PBEsol predicts that Nb5Ni [Cmmm] (+1% biaxial strain in the (001) plane) has a cell volume per atom of 17 A^3/atom. When unstrained Nb5Ni (Fd-3m) is measured, the volume is 16.44 Å³/atom (diffraction).

PET-OMAD-S (machine-learned potential) predicts that hexagonal PbAgBi [P6_3mc, hexagonal] has a cell volume per atom of 27 A^3/atom.

LDA gives orthorhombic MgGe2O5 [Cmcm, orthorhombic] a cell volume per atom of 10 A^3/atom.

HSE06 gives orthorhombic Cd5Hg2S6Se [Imm2, orthorhombic] (+1% uniaxial strain along [100]) a cell volume per atom of 26 A^3/atom.

MACE-MPA-0 (machine-learned potential) gives tetragonal LuScSi [I4/mmm, tetragonal] a cell volume per atom of 22 A^3/atom.

LDA gives RuPtGaAl [F-43m] a cell volume per atom of 13 A^3/atom.

rVV10 predicts that PbClI [Pnma] has a cell volume per atom of 31 A^3/atom.

PET-OMat-S (machine-learned potential) gives AuGa7 [Fm-3m] a cell volume per atom of 19 A^3/atom.

r2SCAN predicts that orthorhombic B5N4As [Imm2, orthorhombic] has a cell volume per atom of 7 A^3/atom.

rVV10 predicts that rhombohedral Ta3MnS8 [R-3m, rhombohedral] has a cell volume per atom of 20 A^3/atom.

AM05 predicts that Mg2CdZnO4 [I-42m] has a cell volume per atom of 13 A^3/atom.

r2SCAN predicts that KHS [P21/m] has a cell volume per atom of 23 A^3/atom.

r2SCAN predicts that trigonal Hf4V2CN [P-3m1, trigonal] has a cell volume per atom of 16 A^3/atom.

r2SCAN predicts that TiSnO4 [I-4m2] has a cell volume per atom of 13 A^3/atom.

PET-OMat-S (machine-learned potential) predicts that SrCaSn2Te4 [P2/m] has a cell volume per atom of 35 A^3/atom.

PBEsol predicts that orthorhombic CaYPtGa [Amm2, orthorhombic] has a cell volume per atom of 23 A^3/atom.

SevenNet-l3i5 (machine-learned potential) gives NiHf [P21/m] (remark: doubtful) a cell volume per atom of 16 A^3/atom.

PET-OMAD-S (machine-learned potential) predicts that tetragonal AgHg2GaTe4 [I-42m, tetragonal] has a cell volume per atom of 32 A^3/atom.

MS-PBEl predicts that tetragonal WCo3Al2 [P4/mmm, tetragonal] (-0.75% biaxial strain in the (001) plane) has a cell volume per atom of 12 A^3/atom.

MS-PBEl predicts that orthorhombic Nb4AsP3 [Pmm2, orthorhombic] (-4.5% biaxial strain in the (001) plane) has a cell volume per atom of 16 A^3/atom.

PBEsol gives zinc blende ZnTe a cell volume per atom of 28 A^3/atom. Experimentally, it has a volume of 28.22 Å³/atom (diffraction).

HISS+SOC predicts that InAlPSb [Pmc21] has a cell volume per atom of 27 A^3/atom.

PET-MAD-S 1.6 (machine-learned potential) gives tetragonal Ti4Zn [I4/mmm, tetragonal] (remark: doubtful: it relaxed to a cell whose proportions differ from the given one's by over 8%) a cell volume per atom of 17 A^3/atom.

r2SCAN gives monoclinic HfZr3O2 [C2/m, monoclinic] a cell volume per atom of 16 A^3/atom.

r2SCAN predicts that tetragonal SnCd4Se5 [I-4, tetragonal] (+1% biaxial strain in the (001) plane) has a cell volume per atom of 31 A^3/atom.

PBEsol predicts that monoclinic K4Pb2BiSb3 [Cm, monoclinic] has a cell volume per atom of 41 A^3/atom.

HSE06 predicts that tetragonal Ag2GaBO4 [I-4, tetragonal] (-0.75% biaxial strain in the (001) plane) has a cell volume per atom of 11 A^3/atom.

PBEsol gives MgZnTe2 [R3m] (+0.75% biaxial strain in the (0001) plane) a cell volume per atom of 31 A^3/atom.

LDA predicts that hexagonal burnt lime [P6_3/mmc, hexagonal] has a cell volume per atom of 16 A^3/atom. Experimentally, CaO (Fm-3m) has a volume of 13.92 Å³/atom (298 K, diffraction).

r2SCAN predicts that trigonal SnSi3 [P-3m1, trigonal] (at 4.5 GPa) has a cell volume per atom of 22 A^3/atom.

r2SCAN+D3(BJ) predicts that 2H-niobium(IV) sulfide [P6_3/mmc, hexagonal] (-1.2% biaxial strain in the (0001) plane) has a cell volume per atom of 19 A^3/atom.

PBEsol gives rhombohedral Lu2BiSbO6 [R3, rhombohedral] (+1% biaxial strain in the (0001) plane) a cell volume per atom of 16 A^3/atom.